Crystal & Space group & Case & Theory & Remark & Highest phonon wavenumber at q = 0 (without LO–TO splitting) [cm⁻¹] & experiment \\
\hline
zinc-blende GaN & F-43m & +2.4% biaxial strain in the (110) plane, other dimensions held & DFT (PBEsol) & without LO-TO splitting & 506 & unstrained GaN (F-43m): highest zone-centre phonon = 552 cm⁻¹ \\
cotunnite hafnium oxide & - & under 4.5 GPa pressure & DFT (PBE) & without LO-TO splitting & 695 & HfO2 (P21/c) at ambient pressure: highest zone-centre phonon = 773 cm⁻¹ (Raman scattering) \\
half-Heusler TiCoSb & F-43m & +2.4% biaxial strain in the (111) plane, other dimensions held & DFT (PBE) & without LO-TO splitting & 234 & unstrained TiCoSb (half-Heusler, F-43m): highest zone-centre phonon = 264 cm⁻¹ (300 K, Raman spectroscopy) \\
alpha-gallium oxide & - & (0001) in-plane biaxial strain of +2%, no out-of-plane cell relaxation & DFT (PBEsol) & without LO-TO splitting & 628 & Ga2O3 (corundum, R-3c): highest zone-centre phonon = 686.7 cm⁻¹ (film, Raman scattering) \\
CuPt-ordered Ga$_{2}$PAs & - & cell parameters taken from Al$_{2}$PAs & MACE-MPA-0 (machine-learned potential) & without LO-TO splitting & 340 & - \\
beta-silicon nitride & P6$_{3}$/m & - & GFN1-xTB (tight binding) & without LO-TO splitting & 849 & highest zone-centre phonon = 1047 cm⁻¹ (Raman) \\
Sc$_{5}$BN$_{6}$ & R32 & - & MACE-MPA-0 (machine-learned potential) & without LO-TO splitting & 736 & - \\
In$_{2}$NP & P3m1 & - & PET-OMat-S (machine-learned potential) & without LO-TO splitting & 458 & - \\
chalcopyrite silver gallium selenide & - & - & r2SCAN meta-GGA & without LO-TO splitting & 240 & highest zone-centre phonon = 252 cm⁻¹ (by infrared spectroscopy) \\
Bi$_{2}$S$_{3}$ (bismuth sulfide) & - & two-dimensional crystal, ε$_{biax}$ = +1% in plane & PET-OMat-S (machine-learned potential) & without LO-TO splitting & 287 & - \\
SiC (silicon carbide) & P$\bar{6}$m2 & uniaxially strained by -1% along [1$\bar{1}$00] & r²SCAN+rVV10 & without LO-TO splitting & 1039 & unstrained SiC (3-layer polytype, F-43m): highest zone-centre phonon = 795 cm⁻¹ (Raman) \\
BAl$_{2}$N$_{3}$ & Immm & - & PET-MAD-S 1.6 (machine-learned potential) & without LO-TO splitting & 868 & - \\
SnSi$_{7}$ & Pmm2 & - & r2SCAN meta-GGA & without LO-TO splitting & 503 & - \\
ZrS$_{2}$ (zirconium disulfide) & P$\bar{3}$m1 & - & PBE+D3(BJ) & without LO-TO splitting & 324 & highest zone-centre phonon = 335 cm⁻¹ (Raman at room temperature) \\
ZnSiO$_{3}$ (zinc metasilicate) & Pnma & - & rigid-ion Morse (force field) & without LO-TO splitting & 938 & - \\
AlPtCo & F$\bar{4}$3m & - & EAM (force field) & without LO-TO splitting & 269 & - \\
ZnTe (zinc telluride) & - & - & Stillinger-Weber (force field) & without LO-TO splitting & 280 & highest zone-centre phonon = 177 cm⁻¹ (zinc blende, single crystal, 300 K, off-resonance Raman) \\
beta-AgLi & Pm$\bar{3}$m & uniaxially strained by +2% along [110] & DFT (PBE) & without LO-TO splitting & 318 & - \\
Zn$_{2}$CdMgS$_{4}$ & P3m1 & - & SevenNet-0 (machine-learned potential) & without LO-TO splitting & 332 & - \\
MoReO$_{6}$ & Cmmm & - & PET-MAD-S 1.6 (machine-learned potential) & without LO-TO splitting & 922 & - \\
C2Si & P3m1 & - & DFT (PBEsol) & without LO-TO splitting & 1118 & - \\
MnAuSb & P4/nmm & - & MACE-MPA-0 (machine-learned potential) & not the ground state; without LO-TO splitting & 172 & - \\
WZ aluminum arsenide & - & - & DFT (PBE) & without LO-TO splitting & 350 & AlAs (zinc blende, F-43m): highest zone-centre phonon = 363 cm⁻¹ (Raman) \\
SnSi$_{3}$O$_{8}$ & P3m1 & - & MACE-MPA-0 (machine-learned potential) & without LO-TO splitting & 1193 & - \\